DFT results

ZnBiRbTe₃ in #63 | HSE06 | theoretical smallest direct gap 1.17 eV | theoretical SOC-corrected band gap 0.47 eV
AuCsSiS₃ in #12 | HSE06 | theoretical smallest direct gap 3.20 eV | theoretical SOC-corrected band gap 2.78 eV
SnBa₂S₄ in #14 | HSE06 | theoretical smallest direct gap 3.03 eV | theoretical SOC-corrected band gap 3.01 eV
α-calcium pentafluoroaluminate in #15 | HSE06 | theoretical smallest direct gap 9.65 eV
Ge₃SiTe₄ in #31 | HSE06 | theoretical smallest direct gap 0.48 eV | theoretical SOC-corrected band gap 0.36 eV
AlZnSbTe in #160 | HSE06 | theoretical smallest direct gap 2.05 eV
rhombohedral barium cyanamide | HSE06 | theoretical smallest direct gap 3.28 eV | theoretical SOC-corrected band gap 3.29 eV
hexagonal lithium peroxide | HSE06 | theoretical smallest direct gap 4.45 eV; vs experiment: optical gap = 3.0 eV (powder, 295 K, UV/Vis diffuse reflectance)
NiTaCs₂Se₄ in #15 | HSE06 | theoretical smallest direct gap 2.44 eV | theoretical SOC-corrected band gap 2.43 eV
Ba3Bi2Te2S4 in R-3m | HSE06 | theoretical smallest direct gap 1.12 eV
Ga₂TeS₂ in #9 | HSE06 | theoretical smallest direct gap 1.38 eV
zircon thorium germanate | HSE06 | theoretical smallest direct gap 5.94 eV
Dy₂CaTe₄ in #12 | HSE06 (remark: 4f levels left out) | theoretical smallest direct gap 1.90 eV | theoretical SOC-corrected band gap 1.28 eV
AlLa₃O₆ in #36 | HSE06 | theoretical smallest direct gap 5.87 eV
normal spinel magnesium orthotitanate in #227 | HSE06 | theoretical smallest direct gap 6.30 eV
TaCu₃TeS₃ in #160 | HSE06 | theoretical smallest direct gap 3.12 eV | theoretical SOC-corrected band gap 2.40 eV | D_calc 5.38 g/cm3 | formation energy with respect to competing phases -5 meV atom⁻¹